r2SCAN meta-GGA gives orthorhombic CaNbO₃ a volumetric mass density of 4.92 g cm⁻³, an E_compound − E_competing phases of 62 meV/atom, a cohesive energy Ec of 6.47 eV/atom and a DOS at EF of 0.33 per eV per atom.
derived from r2SCAN and from the RPA on the volume (on r2SCAN's orbitals) predicts that cubic NbFeSb (niobium iron antimonide) (F4̄3m, no. 216) has a contraction due to the RPA correction of -0.7 %.
r2SCAN+U gives vanadomalayaite (CaVSiO₅) a volumetric mass density of 3.68 g cm⁻³ and an E_compound − E_competing phases of -4 meV/atom.
r2SCAN meta-GGA gives SrCa4(PO4)3F (P21/m) an E_f of -3.3 eV/atom.
r2SCAN meta-GGA gives the (1 0 0) surface of tetragonal Ru₄Ir₅ (I4/mmm, no. 139) a workfunction of 4.7 eV.
r2SCAN meta-GGA predicts that monoclinic La₃Mn₂S₆Br (P2₁, no. 4) has a shear modulus of elasticity of 26 GPa and a Young's modulus of 65 GPa.
DFT-LDA gives the (101̄0) surface of hexagonal Ti₃RhC₂ (P6₃/mmc, no. 194) a surface energy of 2.5 J m-2.
r2SCAN meta-GGA gives hexagonal Nb₂Co₃Ga (P6₃/mmc, no. 194) a net magnetization of 1.1 μB/atom.
r2SCAN meta-GGA predicts that tetragonal CaCu₂O₄ (I4₁/a, no. 88) has a bulk modulus K of 132 GPa.
AFQMC on cohesion (with the RPA's size correction) predicts that Ag2AlBO4 (I-4) has an auxiliary-field QMC cohesive energy E_coh of 5.185 eV/atom and a fraction of the cohesive energy due to electron correlation of 35 %.
r2SCAN meta-GGA gives tetragonal Au₂GaBO₄ (I4̄, no. 82) a calculated band gap of 0.0 eV.
r2SCAN meta-GGA predicts that shirokshinite (K₀.₅Na₀.₅MgSi₂O₅F) has a net magnetization of 0.0 μB/atom.
r2SCAN+rVV10 predicts that tetragonal ordered AgIn₀.₅Al₀.₅Te₂ (I4̄, no. 82) has a cell volume per atom of 32 Å³ per atom.
In the lab, Na2Ti2O5 (phase not stated) shows a formation enthalpy of -2539.7 kJ/mol (298 K). r2SCAN meta-GGA predicts that monoclinic Na₂Ti₂O₅ (sodium dititanate) (C2/m, no. 12) has an E_f of -2.9 eV/atom.
HSE06 hybrid DFT gives ZrVO4 (P2/c) a cell volume per atom of 10 Å³ per atom.
r2SCAN meta-GGA gives orthorhombic Al₂SnO₅ (Cmcm, no. 63) a volumetric mass density of 4.79 g cm⁻³, an E_compound − E_competing phases of 98 meV/atom and a cohesive energy Ec of 5.75 eV/atom.
derived from r2SCAN and from the RPA on formation and cohesion (on r2SCAN's orbitals) predicts that A-lanthanum(III) oxide has a ΔEf(RPA) − ΔEf(DFT) of 0.08 eV/atom.
r2SCAN meta-GGA predicts that orthorhombic CaPtSi (Pnma, no. 62) has a volumetric mass density of 7.82 g cm⁻³, an E_compound − E_competing phases of 61 meV/atom, a cohesive energy Ec of 5.15 eV/atom and a DOS at EF of 0.44 per eV per atom.
r2SCAN meta-GGA predicts that monoclinic PdTe₅ (P2/m, no. 10) has a bulk modulus K of 34 GPa.
r2SCAN fit to orders gives orthorhombic MnFeGaO₄ (Imma, no. 74) (transition: Curie) a mean-field TC from exchange constants fitted to the energies of magnetic configurations of 733 K, a Curie-Weiss temperature from energy mapping of -1063 K and a magnon bandwidth W from a fit to the energies of magnetic configurations of 83 meV.
r2SCAN meta-GGA predicts that orthorhombic holmium orthochromite has a bulk modulus K of 214 GPa.
Measurements on TbCrO4 (I41/a) find an ordered moment of 8.97 μB (for Tb, at 2 K, by neutron diffraction, on a powder). r2SCAN+U gives scheelite-type terbium chromate(V) (remark: 4f moments left out; the magnetic order is undecided) a largest atomic magnetic moment of 0.80 μB, a net magnetization of 0.00 T and an energetic preference for ferromagnetism over the lowest-lying alternative ordering of 0.0 meV per magnetic atom.
r2SCAN+DMFT at 600 K with a fixed double counting predicts that rock salt titanium(IV) carbide (double counting: fixed, bands: r2scan, kelvin: 600) has a magnetic-ion contribution to the states at the poorer edge of the DMFT gap (0 if there is no gap or a wide band sets it) of 0.00 %.
r2SCAN+rVV10 gives cubic Ca₃PBr₃ (Pm3̄m, no. 221) a bulk modulus K of 42 GPa.
When NiO (Fm-3m) is measured, the volume is 9.12 Å³/atom (diffraction). r2SCAN+U gives rock salt nickel monoxide a cell volume per atom of 9 Å³ per atom.
r2SCAN+U gives the (1 1̄ 0) surface of triclinic Na₂Mn₃O₇ (P1̄, no. 2) a VBM depth below vacuum of 3.2 eV.
r2SCAN meta-GGA gives the (211) surface of B2 FeRh (Pm-3m) a surface energy of 2.3 J m-2.
G0W0@r2SCAN predicts that monoclinic Mn₃Ga₂O₈ (C2/m, no. 12) (start: r²SCAN) has a G0W0 quasiparticle band gap (r2SCAN starting point) of 2.70 eV, a spin-conserving Eg^dir (G0W0/r²SCAN) of 2.75 eV, an energy separation between spin-up and spin-down conduction band edges from one-shot GW on r2SCAN of 0.00 eV and a quasiparticle spin splitting of the VB edge in r²SCAN-based G_0W_0 of 0.00 eV.
r2SCAN+U gives Ni2GeO4 (Fd-3m) a calculated direct band gap of 2.82 eV.
PBEsol+DMFT at 600 K with a fixed double counting, paramagnetic gives V₄AlC₃ MAX phase a DMFT bandgap Eg in the PM phase of 0.0 eV, a DMFT mass enhancement of 1.21, a Sommerfeld constant per formula unit calculated within DMFT of 8.2 mJ/(mol K²), a DMFT local moment μ_loc (instantaneous) of 1.774 μB and a DMFT persistent local moment of 0.11 μB.
r2SCAN+rVV10 predicts that the (1 1 0) surface of tetragonal Ga₂GeSe (I4̄2d, no. 122) has a VBM depth below vacuum of 5.1 eV.
r2SCAN meta-GGA gives YZrN2 (R-3m) a shear modulus of elasticity of 156 GPa and a Young's modulus of 378 GPa.